Calculated properties

Crystal & Space group & System & Functional & Remark & net spin moment [Bohr magnetons per atom] & experiment \\
\hline
BaScRhO6 & P-31c & -3% biaxial strain in the (0001) plane & r²SCAN & - & 0.2 & - \\
Zr$_5$Ir$_4$Co & P4/mmm & - & r²SCAN & - & 0.1 & - \\
Mn$_2$Co$_3$Zn & P-3m1 & - & r²SCAN & - & 1.8 & - \\
VSnPtSe6 & Cm & spins alternating (110) planes & HSE06+D3(BJ) & - & 0.0 & - \\
Ta2Re2STe7 & P3m1 & - & LDA & - & 0.0 & - \\
W$_2$Co$_8$NiGa & P3m1 & - & PBEsol & - & 0.3 & - \\
Cs2MoBr5I & I4mm & -2.25% biaxial strain in the (001) plane, other dimensions held & PBEsol & - & 0.2 & - \\
MgMnRu$_4$Ga$_2$ & P4/mmm & P4/mmm-ordered, unlike-pair fraction 100% & r²SCAN & - & 0.2 & - \\
beta-MnO$_2$ & P4$_2$/mnm & ε$_{biax}$ = +0.75% in the (001) plane & HSE06 & - & 0.0 & - \\
V5MnFe4 & P4/mmm & - & AM05 & - & 0.3 & - \\
Co$_2$Ag$_3$Ru$_3$ & Amm2 & - & HSE03 & - & 1.2 & - \\
CsRb$_3$Mn$_2$Sb$_4$ & Amm2 & - & PBEsol & - & 0.7 & - \\
Co$_2$NiCu & P2$_1$/m & -3% axial strain in the [100] direction & HSE06 & doubtful: the cells may be in different spin or electronic states, so their differences needn't come from the stated change & 1.2 & - \\
InCr4NiSe8 & F-43m & - & LDA & doubtful & 0.8 & - \\
MnCuNi$_2$Al$_4$ & P4/mmm & - & AM05 & - & 0.3 & - \\
Na3Mn2BiO6 & C2/m & at 10 GPa & r2SCAN-L & - & 0.0 & - \\
RbFeO$_6$I & P312 & pressurized to 20 GPa & revPBE0 & - & 0.2 & - \\
PdCrTe$_4$ & P2/m & - & PBEsol+SOC & - & 0.5 & - \\
CoPt & R-3m & pressurized to 9 GPa & SCAN & - & 1.1 & CoPt (P4/mmm) at ambient pressure: net moment = 1.2 μB/atom \\
ZrFeMnGe2 & #119 & - & PBEsol & - & 0.7 & - \\
YFeIn$_5$ & P4/mmm & - & WC & not the ground state & 0.2 & - \\
Cr$_4$MoN$_3$ & P6$_3$/mmc & - & AM05+SOC & - & 0.0 & - \\
MnIr$_3$O$_8$ & R-3m & +1% axial strain in the [11-20] direction & rev-vdW-DF2 & - & 0.2 & - \\
Mn$_7$Pd$_9$ & I4/mmm & - & BEEF-vdW & not the ground state & 1.9 & - \\
L12 Fe$_3$Ga & - & - & r2SCAN+SOC & - & 1.8 & - \\
VO$_2$(R) & - & +0.75% axial strain in the [110] direction & r²SCAN & - & 0.3 & - \\
CaNiO2 & Pmmn & at 2 GPa & HSEsol & - & 0.5 & - \\
MnBiO4 & I41/amd & spins up-down-up-down & PBEsol & - & 0.0 & - \\
MgMnCl$_4$ & P2/m & - & r2SCAN+rVV10+SOC & - & 0.8 & - \\
UIr$_3$B$_2$ & P6/mmm & +1.5% axial strain in the [0001] direction & LDA & - & 0.3 & - \\
Co$_4$AuGa$_5$ & P4/mmm & - & PBEsol & - & 0.0 & - \\
MnCr$_2$PbSe$_6$ & R3 & - & rSCAN & - & 0.9 & - \\